Computed values

Task: estimate the optB88-vdW result for AlNb<sub>4</sub>C<sub>3</sub> [P6<sub>3</sub>/mmc, No. 194].
Answer: lattice constant a 3.153 angstrom and c lattice constant 24.283 angstrom
In the lab, it shows a = 3.13, c = 24.121 Å (powder, X-ray diffraction).

Task: estimate the BLYP result for vanadyl molybdate [P4/n, No. 85].
Answer: volume per atom 16.4 Å3/atom
Measurements on VMoO5 (P4/n) find a volume of 13.30 Å³/atom (diffraction).

Q: What does HSE06+D3 give for scheelite-type lead tungsten oxide (remark: D3 may have made this false)?
A: The calculated E<sub>g</sub>^dir is 4.54 eV.
Experiment gives it an optical gap of 4.3 eV (exciton peak from polarized reflectivity).

Q: What does DFT (PBEsol) give for ferroelectric lithium metaniobate [R3c, No. 161] (r2SCAN-optimized structure) (remark: on the structure from r²SCAN)?
A: The ε<sub>∞</sub> is 5.36.
As measured, LiNbO3 (R3c) has an electronic permittivity of 4.5 (single crystal, at 1060 nm, square of refractive index at 1.06 um).

Task: estimate the B3LYP result for dodecacalcium hepta-aluminate [I-4, No. 82].
Answer: ΔE<sub>f</sub> -3.43 eV/atom
In experiments on Ca12Al14O33 (I-43d), the formation enthalpy is -4617 kcal/mol (298 K).

Task: estimate the r²SCAN+D3 result for tricesium arsenide [P6<sub>3</sub>cm, No. 185].
Answer: volume per atom 46.2 Å3/atom
As measured, it has a volume of 46.77 Å³/atom (293 K, diffraction).

Task: estimate the r²SCAN+D4 result for wolframite indium orthoniobate.
Answer: volume per atom 12.0 Å3/atom
Experimentally, it has a volume of 11.96 Å³/atom (diffraction).

Q: What does MS2 give for Mn<sub>2</sub>BaP<sub>2</sub> [I4/mmm, No. 139]?
A: The volume per atom is 20.6 Å3/atom.
Experiment gives it a volume of 21.29 Å³/atom (diffraction).

Q: What does MS2 give for C54 titanium disilicide [Fddd, No. 70]?
A: The elastic stiffness coefficient c<sub>33</sub> is 431 GPa, the elastic stiffness coefficient c<sub>44</sub> is 75.7 GPa and the elastic stiffness coefficient c<sub>66</sub> is 122 GPa.

Q: What does BEEF-vdW give for yttrium monoaluminate perovskite?
A: The ΔE<sub>f</sub> is -3.35 eV/atom.
As measured, it has a formation enthalpy of -1813.4 kJ/mol (perovskite, 298 K).

Task: estimate the optB88-vdW result for rock-salt ZrC [Fm-3m].
Answer: lattice constant a 4.711 angstrom
In the lab, it shows a = 4.695 Å (NaCl (B1) type).

Task: estimate the DFT (PBE) result for Heusler InTiPd<sub>2</sub>.
Answer: lattice constant a 6.455 angstrom
Measurements on InTiPd2 (Fm-3m) find a = 6.365 Å.